| formula | space group | system | theory | remark | result | measured |
|---|---|---|---|---|---|---|
| SnGe3 | P-1 | substitutional lead impurity at the tin site (next to 2 Ge and 2 Sn), 1/8 substitution | DFT-PBEsol | - | cell parameter a 4.139 angstrom; length of lattice vector b 7.240 angstrom; c-axis lattice parameter 14.58 angstrom; mean dopant-site bond length (CN = 4) 2.775 angstrom; relative change in volume per atom 0.595 % | - |
| Y2Au3AgGa4 | P-4m2 | neutral Au-on-Ga antisite (site 3 of 3), 30-atom cell | HISS | - | DOS within ~0.4 eV of EF 0.353 states/eV per atom | - |
| Mg2SiO4 | Cmc21 | Re substituting for Si, 1 in 6 | MACE-MPA-0 (machine-learned potential) | - | energy of substitution 4.63 eV | - |
| PtZrGe | Pnma | - | PET-OMat-S (machine-learned potential) | - | average volume per atom 17.4 Å³/atom | volume 16.91 Å³/atom (295 K, diffraction) |
| MnSrBa2S6 | Fm-3m | - | DFT-HSE06 | - | total magnetic moment per atom 0.50 μB per atom | - |
| Zn4HgS2Te3 | R3m | - | PET-MAD-S 1.6 (machine-learned potential) | - | lowest zone-centre optic mode frequency (negative when imaginary) 23.22 1/cm | - |
| AlGa5AsSb5 | Pm | neutral antisite aluminum on the gallium sublattice (site 1 of 5), vs. pure elements, 24 atoms/cell | DFT (LDA) | doubtful: it includes the strain energy of another functional's geometry | ΔEf -0.15 eV | - |
| PdRu3Ti8 | P4/mmm | - | rVV10 | - | DOS within ~0.4 eV of EF 0.934 states/eV per atom | - |
| Pt3CaB | P-31m | neutral native boron interstitial, vs. pure elements, 30 atoms/cell | r2SCAN+SOC | doubtful: it includes the strain energy of another functional's geometry | ΔEf 0.36 eV | - |
| Al2BP3(100) slab | Imm2 | d_slab = 9.0 Å | DFT (LDA) | - | electron affinity χ 4.85 eV | - |
| K7NbAs4 | Pmn21 | neutral K vacancy (11-fold site), 24-atom cell | DFT-PBEsol | - | net magnetic moment of the simulation cell (spin only) 1 μ_B; maximum local spin moment 0.090 μ_B | - |
| CoNbAs | Pnma | neutral missing cobalt atom, vs. pure elements, 24 atoms/cell | DFT-PBEsol | - | ΔEf 0.55 eV | - |